Computed values

Formula; Space group; System; experiment; Functional; Compression modulus [GPa]
NiSbS; P213; -; -; r2SCAN; 102
GaInO3; P63/mmc; -; -; PBE; 169
CaRh4P3; P4/mmm; -; -; r2SCAN; 167
NiAmBN; P4/nmm; -; -; r2SCAN; 156
KPt3RhO8; R-3m; -; -; r2SCAN; 52
InCo2Nb2; P4/mbm; -; -; r2SCAN; 172
Ga4Gd; Imma; -; -; r2SCAN; 74
A15 V3Si; Pm-3n; no spin; V3Si (Pm-3n): bulk modulus = 176 GPa (300 K); r2SCAN; 209
europium(II) iodide; Pnma; -; -; r²SCAN+rVV10; 20
HfNiB4; Cmmm; -; -; r2SCAN; 254
ReRb2F6; P-3m1; -; -; r2SCAN; 30
RhV2B2; Cmmm; -; -; r2SCAN; 273
V2CN; P4/mmm; -; -; r2SCAN; 292
Au5MgPr3; P63/mcm; -; -; r2SCAN; 80
double perovskite calcium magnesium tungstate; -; -; -; r2SCAN; 150
NiBe5N3; P-6m2; -; -; r2SCAN; 181